Compound & Space group & experimental value & Functional & Result \\
\hline
Hg$_3$Pd$_2$Na$_3$ & I$\bar{4}$2d, tetragonal & - & r²SCAN & formation energy -0.2 eV per atom \\
TaLa$_2$NaO$_6$ & I4/m, tetragonal & - & HSE06 & theoretical smallest direct gap 4.97 eV \\
monoclinic CuF$_2$ & - & - & GGA-PBEsol & frontier d-electron bandwidth W 1.40 eV; dominant hopping parameter t for the frontier d bands 0.129 eV; spread in frontier d-orbital energies ε$_d$ 0.00 eV \\
Si$_4$HBr & P3m1, trigonal & - & optB86b-vdW & density 2.53 g/cm³; ΔE vs. competing phases 43 meV/atom \\
WScO$_4$ & C2/m, monoclinic & - & r2SCANh & atomic volume 13 A^3/atom \\
Cd$_2$CsSb$_2$ & I4/mmm, tetragonal & - & r2SCAN+rVV10 & formation energy -0.3 eV per atom \\
cubic perovskite MnKF$_3$ & Pm$\bar{3}$m, cubic & volume = 14.70 Å³/atom (298 K, diffraction) & r2SCAN+U & atomic volume 15 A^3/atom \\
WCs$_2$S$_4$ & Pm, monoclinic & - & HSE06 & theoretical band gap 3.1 eV \\
YbSO$_4$ & Cmcm, orthorhombic & - & r2SCAN+rVV10 & density 5.86 g/cm³; ΔE vs. competing phases 62 meV/atom; cohesive energy per atom 5.14 eV per atom \\
TlNaSe$_2$ & I4/mcm, tetragonal & - & HSEsol & theoretical smallest direct gap 1.72 eV; density 6.33 g/cm³; ΔE vs. competing phases 1 meV/atom \\
Ni$_4$SrP$_2$ & P4$_2$/mnm, tetragonal & - & r²SCAN & density 6.75 g/cm³; cohesive energy per atom 4.47 eV per atom; density of states at the Fermi level 0.776 per eV per atom \\
ScW2Rh & P4mm & - & r²SCAN & formation energy -0.1 eV per atom \\